At the DFT (r2SCAN) level, BaMgAu2Ga (I-4m2) shows an average DOS within approximately ±0.2 eV of the Fermi level of 0.493 states/eV per atom.
At the DFT (PBEsol) level, a neutral Si vacancy (site 2 of 4) in Sn3Si4 (C2/m) (42-atom cell, Sn-rich) shows a defect formation enthalpy ΔHf of 1.71 eV.
At the TPSS level, a neutral platinum vacancy in Ir3PtAl4 (P4/mmm) (periodic cell with 32 atoms) shows an average DOS within approximately ±0.4 eV of the Fermi level of 0.218 states/eV per atom.
According to DFT (PBEsol), neutral boron in an interstitial position in La2Pd2Au3 (C2/m) (relative to the pure elements, supercell of 28 atoms) has a defect formation enthalpy ΔHf of 1.49 eV.
According to DFT (r2SCAN), a neutral Fe vacancy in Ba2FeNbO6 (P4/mmm) (40-atom cell) (remark: not the ground state) has an average DOS within approximately ±0.4 eV of the Fermi level of 0.063 states/eV per atom, an electron spin polarization in an energy window around EF of 88.38 %, a cell spin magnetic moment of 12 μ_B and a highest spin magnetic moment among all atomic sites of 3.571 μ_B.
At the hybrid DFT (HSE06) level, CaYAuGe (F-43m) shows an average DOS within approximately ±0.4 eV of the Fermi level of 0.268 states/eV per atom.
At the DFT-LDA level, Mo substituting for V in VAgGa (P4/nmm) (1 in 8) shows an average DOS within approximately ±0.4 eV of the Fermi level of 0.507 states/eV per atom.
According to DFT (PBEsol), the (11-20) surface plane of Co (P6/mmm) (t_film = 9.7 Å) has a surface formation energy of 2.60 J m-2. In the lab, Co (Fm-3m) shows a mean surface energy of 1.95 J/m² (solid-vapour, near melting point).
According to DFT (PBEsol), AuAg2S2 (I4/mmm) has a theoretical energy band gap of 0.00 eV.
At the HSE06+D3(BJ) level, a sheet of Hf2VS4Se2 (C2/m) (2-layer) shows a highest spin magnetic moment among all atomic sites of 1.130 μ_B.
According to PBEsol+DMFT, NaFeGe2O6 (C2/c) (remark: not the ground state) has a largest lasting magnetic moment of any d shell in the paramagnetic regime of 4.723 μ_B and a largest instantaneous d-electron local moment of 4.748 μ_B.
At the DFT-LDA level, selenium substituting for sulfur (next to 2 Nb and 1 W) in a sheet of NbWSnS6 (on 1 of 30 sublattice sites) shows a vacuum work function of 5.99 eV.
At the rev-vdW-DF2 level, the (001) surface plane of cubic TaC (t_film = 6.7 Å) (remark: doubtful: it includes the strain energy of another functional's geometry) shows a surface formation energy of 1.96 J m-2. Experiment gives TaC (phase not stated) a mean surface energy of 1.29 J/m² (1373 K).
At the hybrid DFT (HSE06) level, the (110) surface of Rb2OsF6 (Fm-3m) (12.2 Å film) shows an ionization potential (IP) of 5.73 eV.
According to r2SCAN+rVV10+SOC, Zn2TeSe (P4mm) has an energy of mixing ΔE_mix (reference states: ZnTe and ZnSe, both in space group P4/nmm) of 12.70 meV atom⁻¹.
According to DFT (r2SCAN), a sheet of WReS4 (Pmmn) (3-layer) has an average DOS within approximately ±0.2 eV of the Fermi level of 0.454 states/eV per atom.
According to r2SCAN+rVV10, the (110) surface of Fr2NaAlCl6 (Fm-3m) (7.3 Å film) has an EA of 2.22 eV.
According to DFT (PBEsol), the (100) surface plane of Ba2In3Bi2 (C2/m) (t_film = 5.8 Å) has a surface formation energy of 0.43 J m-2.
At the hybrid DFT (HSE06) level, arsenic substituting for tellurium (site 2 of 6) in a sheet of Bi5SbS3Te6 (on 1 of 12 sublattice sites) (remark: doubtful: it includes the strain energy of another functional's geometry) shows a ΔE_sub of 1.30 eV.
According to DFT (PBEsol), high-pressure UO3 has a theoretical smallest valence-to-conduction band gap at the same k-point of 1.990 eV. In the lab, UO3 (P21) shows a band gap of 2.17 eV (experimental value quoted from Idriss).
At the hybrid DFT (HSE06) level, the (010) surface of Ru3CuAl8 (Immm) (4.2 Å film) shows a theoretical energy band gap of 0.00 eV.
At the DFT (PBEsol) level, a (100) film of Sr2IrO3 (~7 Å thick, indexed on the ordered crystal's axes, outermost Ir replaced by Rh) shows a magnetic moment of 0.02 μ_B/atom.
According to DFT (PBEsol), Hf2CuSi4 (Cmcm) has an average volume per atom of 15.2 Å³/atom.
At the WC level, the (110) surface plane of MnRhTe (F-43m) (t_film = 10.7 Å) shows a magnetic moment of 1.34 μ_B/atom.
According to MACE-MPA-0 (machine-learned potential), Pt2PdB (Cmcm) has a G_Hill of 53.81 GPa, a polycrystalline Young's modulus (Hill) of 148.9 GPa, a ν_VRH of 0.384, a longitudinal sound speed in the polycrystalline material of 4.292 km s⁻¹, a speed of sound (shear waves, polycrystal) of 1.865 km s⁻¹ and an elastic Debye temperature θD of 262.7 K.
At the DFT (r2SCAN) level, the (100) surface plane of Ta2NbMo5 (I4/mmm) (t_film = 6.7 Å) shows a ⟨dNN⟩ of 2.714 Å, a distance between the top and bottom atomic planes of the slab of 4.472 Å and a shortest interatomic distance d_min of 2.661 Å.
According to r2SCAN+D3(BJ), the (001) surface of Ra2GeO4 (I4/mmm) (13.3 Å film) has an EA of 0.58 eV.
According to DFT (r2SCAN), Fe substituting for Rh in TiIr6Rh (Fm-3m) (1 in 4) (remark: doubtful) has a cell spin magnetic moment of 1.895 μ_B.
At the hybrid DFT (HSE06) level, the (010) surface plane of Sr2HfPbO6 (P2_1/c) (t_film = 11.8 Å) shows a ⟨dNN⟩ of 2.130 Å, a distance between the top and bottom atomic planes of the slab of 10.89 Å and a shortest interatomic distance d_min of 1.926 Å.
At the DFT (r2SCAN) level, indium substituting for silicon in NbCoSi (P4/nmm) (on 1 of 8 sublattice sites) shows a ΔE_sub of 3.30 eV.
According to hybrid DFT (HSE06), Ba substituting for Sr in Sr2PdGa10 (I4/mmm) (1 in 4) has an average DOS within approximately ±0.4 eV of the Fermi level of 0.236 states/eV per atom.
At the TASK level, a (110) film of FeSi (around 14 Å in thickness) shows a vacuum work function of 4.65 eV.